Computed values

rhombohedral Cu3S2 (#155) | HSE06 | volume 15.6 Å^3/atom
cubic FeIr7 (#225) | LDA (remark: not the ground state) | degree of spin polarisation around E_F 18.08 % | highest spin magnetic moment among all atomic sites 2.078 Bohr magnetons
tetragonal AgHg2InS4 (#121), +3% uniaxial strain along [001], other dimensions held | r2SCAN+SOC | calculated band-gap energy 0.21 eV
orthorhombic VAg (#51) | PBEsol | N(E) within ~0.2 eV of E_F 0.937 states/eV per atom | mean carrier speed at the Fermi energy 2.773 10⁵ m/s | polycrystalline shear modulus in the Voigt-Reuss-Hill approximation 43.85 GPa | VRH Young's modulus 120.7 GPa | Drude plasma energy ħω_p averaged over directions 4.025 eV | direction-averaged resistivity scaling figure of merit (ρ_0λ) 10.86 10⁻¹⁶ Ω m²
AlB2-type titanium diboride | RPA@r2SCAN | heat of formation -1.05 eV/atom; vs observed: formation enthalpy -76.6 kcal/mol (298 K, recommended from two calorimetric studies)
tetragonal Sc4HfRu (#123) | r2SCAN+rVV10 | N(E) within ~0.2 eV of E_F 0.916 states/eV per atom
monoclinic ordered Ta0.25Nb0.75As0.5P0.5 (#8), -1.2% biaxial strain in the (001) plane | r2SCAN | longest Nb bond length in the first coordination shell 2.635 Å | ε_⊥ (normal to the (001) plane) 1.055 %
rhombohedral ordered In0.2Al0.8N (#166) | r2SCAN (remark: without LO-TO splitting) | maximum zone-center phonon frequency (no LO-TO splitting) 817 cm^-1
cubic metallic lithium (#225) | PBEsol | lattice parameter a 4.315 Å | volumetric mass density 0.574 g/cc | mean nearest-neighbour (NN) spacing 3.051 Å | average bond length from Li to its 12 closest atoms 3.051 Å; vs observed: a = 4.388 Å (γ, cF4, cold worked below 72 K), density 0.5445 g/cm³ (ccp, 78 K)
rhombohedral CoPtNiSi3 (#160) | HSE06 | bulk elastic modulus 186 GPa
tetragonal WSi (#129), +1% uniaxial strain along [100] | r2SCAN | N(E) within ~0.2 eV of E_F 0.237 states/eV per atom | mean carrier speed at the Fermi energy 4.877 10⁵ m/s | strain-induced change in total energy 1.293 meV/atom | axial stress under uniaxial loading (tensile positive) 2.839 GPa
orthorhombic ordered MgZn0.5Cd0.5HfO4 (#44) | PBE0 | Debye temperature from elastic constants 439.7 K
Pt3Al (P-6m2) | WC | heat of formation -0.48 eV/atom; vs observed: Pt3Al (P4/mbm): formation enthalpy -280 kJ/mol (quoted from the de Boer 1988 and Pretorius 1991 compilations)
cubic Mn2CoGa (#216), +1.2% biaxial strain in the (001) plane | LDA (remark: doubtful) | net magnetization 0.51 Bohr magnetons per atom; vs observed: unstrained Mn2CoGa (F-43m): saturation moment per atom 0.5125 μB (polycrystal, 5 K, SQUID VSM magnetisation)
cubic LiHfPtIn (#216) | r2SCAN | lattice parameter a 6.462 Å | volumetric mass density 12.19 g/cc | mean nearest-neighbour (NN) spacing 2.798 Å
hexagonal Al3PAs2 (#186) | M11-L | direction-averaged hole mass m_h (harmonic mean) 0.431 m₀